With r2SCAN, we obtain for LaBiIrO<sub>6</sub> (space group P-1, triclinic) a volume of 14.4 Å³ per atom. Calculations on RbNaZn<sub>2</sub>P<sub>2</sub> (space group P-3m1, trigonal) (gap: HSE06, wavelength: 589, thickness: 500) with r2SCAN with independent particles and HSE06's gap yield a spread of the onset of absorption between polarisations of 0.92 eV, an absorption coefficient at 589 nm of 3.08 per μm, a limiting solar efficiency of a film 500 nm thick of 27.3 % and an electronic permittivity by independent particles of 7.30. Calculations on ScRe3OsSi2 (space group Amm2) with r2SCAN yield a formation energy of -0.49 eV per atom. With r2SCAN, we obtain for Nb<sub>2</sub>Co<sub>3</sub>Ga (space group P6<sub>3</sub>/mmc, hexagonal) a formation energy of -0.22 eV per atom. With r2SCAN, we obtain for Ca<sub>2</sub>Mg<sub>3</sub>N<sub>4</sub> (space group P6<sub>3</sub>/mmc, hexagonal) a density of 3.04 g/cm³, an energy above competing phases of 107 meV/atom and a cohesive energy of 3.98 eV/atom. Calculations on thallium calcium chloride (space group Pm-3m, cubic) with HSE06 yield a formation energy of -1.96 eV per atom. With r2SCAN, we obtain for yttrium orthovanadate (space group I4<sub>1</sub>/amd, tetragonal) a bulk modulus of 139 GPa. In the lab, it shows a bulk modulus of 130 GPa (powder, high-pressure X-ray diffraction in nitrogen). Calculations on lutetium tantalate (space group I4<sub>1</sub>/amd, tetragonal) with HSE06 yield a calculated least direct gap of 5.91 eV. Calculations on vanadium monoxide (space group P-6m2, hexagonal) with r2SCAN+U+rVV10 yield a volume of 10.0 Å³ per atom. Measurements on VO (Fm-3m) find a volume of 8.74 Å³/atom (diffraction). Calculations on LaEuO<sub>2</sub>I<sub>2</sub> (space group P4mm, tetragonal) with r2SCAN yield a volume of 26.8 Å³ per atom. Calculations on CdPa<sub>2</sub>O<sub>6</sub> (space group Immm, orthorhombic) with r2SCAN+U yield a volume of 13.0 Å³ per atom. With r2SCAN, we obtain for Mn<sub>2</sub>Fe<sub>2</sub>Cu (space group P4/nmm, tetragonal) a net magnetic moment of 0.00 μB per atom.